Computed values

WV3O8 (Cmmm), +2% biaxial strain in the (001) plane / DFT (r2SCAN) / density of states within about 0.4 eV of the Fermi level: 0.332 states/eV per atom / spin polarisation near the Fermi level: 98.14 % / largest spin moment on one atom: 1.681 μB / energy relative to the unstrained cell: 10.31 meV/atom / mean in-plane stress, positive in tension: 8.245 GPa
Nb2MoRu intermetallic (No. 225) / DFT (PBEsol) / density of states within about 0.2 eV of the Fermi level: 0.538 states/eV per atom / shear modulus (Hill average): 110.1 GPa / Young's modulus (Hill average): 287.9 GPa / elastic constant C11: 455.1 GPa / elastic constant C12: 146.7 GPa / elastic constant C44: 87.58 GPa
lanthanum ruthenium carbide (LaRuC2) (No. 63), under +4.5% shear between [001] and [100] / BEEF-vdW / density of states within about 0.2 eV of the Fermi level: 0.525 states/eV per atom / energy relative to the unstrained cell: 9.257 meV/atom / shear stress: 4.530 GPa
copper molybdenum bromide (Cu2MoBr6) (No. 148), in the Cu2MoCl6 lattice / DFT (LDA) / calculated band gap: 0.0 eV
BaAuSn intermetallic (No. 62) / PET-OMat-S (machine-learned potential) / bulk modulus: 40 GPa
potassium oxide (K2O), 2D form / DFT (r2SCAN) / electron affinity: 0.9 eV
Sc4As2PSe (No. 123) / HISS / density of states within about 0.2 eV of the Fermi level: 0.175 states/eV per atom / shear modulus (Hill average): 70.25 GPa / Young's modulus (Hill average): 170.8 GPa / elastic constant C11: 222.2 GPa / elastic constant C12: 39.20 GPa / elastic constant C13: 39.49 GPa
CB4Cl6O (No. 160) / CAM-B3LYP / calculated band gap: 8.6 eV
HfZrNi2Au intermetallic (No. 65), -1% biaxial strain parallel to (001) / DFT (r2SCAN) / energy relative to the unstrained cell: 2.675 meV/atom / mean in-plane stress, positive in tension: -2.467 GPa
W2TiS2Se2Te2 (P3m1) / HLE17 / net magnetic moment: 0.2 μB/atom
PdCaS2O (No. 63), in the SrPdS2O lattice / PBEsol+DMFT / largest lasting moment of a d shell in the paramagnet: 0.151 μB / largest instantaneous moment of a d shell: 0.955 μB / mass enhancement of the quasiparticles: 1.123
SnHfS3Se (No. 6) / r²SCAN+D3(BJ) / volume: 24 Å³/atom
manganese platinum cobalt germanide (MnPtCoGe) (No. 216) / hybrid DFT (HSE06) (remark: doubtful: the cell is unstable against strain in DFT) / shear modulus (Hill average): 62.12 GPa / Young's modulus (Hill average): 164.4 GPa / elastic constant C11: 204.9 GPa / elastic constant C12: 130.1 GPa / elastic constant C44: 87.25 GPa / Poisson's ratio (Hill average): 0.323
Au6Ga intermetallic (No. 148), at a pressure of 5 GPa / DFT (r2SCAN) / volume: 17 Å³/atom
lead titanium oxide (PbTi3O7) (No. 11), ε_[010] = -1.5%, uniaxial / B1WC / calculated band gap: 3.2 eV
YPd2Zn intermetallic (No. 166) / DFT (r2SCAN) / formation energy: -0.8 eV/atom
Mn2Ga5 intermetallic (No. 127), -4.5% biaxial strain in (001), no Poisson relaxation / hybrid DFT (HSE06) / net magnetic moment: 0.8 μB/atom; vs observed: unstrained Mn2Ga5 (P4/mbm): saturation moment per atom 0.3871 μB (magnetisation measurement)
CoCuAs (P4/nmm) / DFT (PBEsol) / formation energy: -0.1 eV/atom
zirconium molybdenum silicide (Zr2MoSi2) (No. 127), under +1.8% shear between [110] and [001] / DFT (PBEsol) / reflectance at 589 nm: 54.71 % / refractive index at 589 nm: 3.790 / extinction coefficient at 589 nm: 3.245 / refractive index at 193 nm: 2.338 / extinction coefficient at 193 nm: 2.480
PrLi2In intermetallic (No. 225) / DFT (r2SCAN) / density of states within about 0.2 eV of the Fermi level: 2.147 states/eV per atom / mean Fermi velocity: 0.530 10⁵ m/s / spin polarisation near the Fermi level: 87.65 % / largest spin moment on one atom: 2.073 μB
C10H10F6IN2P (No. 12) / CAM-B3LYP / calculated band gap: 7.8 eV
Co2Pt intermetallic (No. 164) / MEAM (force field) / volume: 13 Å³/atom
AsSeBr (No. 156) / RPA@r²SCAN / formation energy: -0.3 eV/atom
CoNi2Cu2Al5 intermetallic (No. 99) / DFT (LDA) / density of states within about 0.2 eV of the Fermi level: 0.386 states/eV per atom / spin polarisation near the Fermi level: -3.25 % / largest spin moment on one atom: 0.357 μB
Ba2CdPBi (No. 36) / MACE-MPA-0+D3(BJ) (machine-learned potential) / volume: 33 Å³/atom
lead cadmium tin selenide (PbCdSnSe3) (No. 44) / DFT (r2SCAN) / density: 6.994 g/cm³ / mean distance to the nearest neighbour: 2.882 Å / lattice constant a: 4.194 Å / lattice constant b: 6.049 Å / lattice constant c: 12.64 Å / mean distance from the Se site to its 6 nearest neighbours: 2.993 Å
AlGaPAs (No. 25), at a pressure of 6 GPa / DFT (PBEsol) / lattice constant a: 3.846 Å / lattice constant b: 3.850 Å / lattice constant c: 5.437 Å / density: 4.179 g/cm³ / mean distance to the nearest neighbour: 2.341 Å / shortest distance from Ga to its first shell of neighbours: 2.326 Å
Bi3SbSeTe5 (No. 160), +2% biaxial strain parallel to (0001) / rev-vdW-DF2 / volume: 34 Å³/atom
CuBa2Si2O7 (No. 113), at a pressure of 6 GPa / DFT (r2SCAN) / volume: 14 Å³/atom; vs observed: CuBa2Si2O7 (P-421m) at ambient pressure: volume 15.19 Å³/atom (diffraction)
FeCs2BrF6 (No. 139), ferromagnetic / hybrid DFT (HSE06) / net magnetic moment: 0.5 μB/atom
MgPb2SnTe3S (Pm) / DFT (r2SCAN) / calculated smallest direct gap: 0.762 eV
Zn3Sn3Se5Te (C2/m) / PET-MAD-S 1.6 (machine-learned potential) / formation energy: -0.4 eV/atom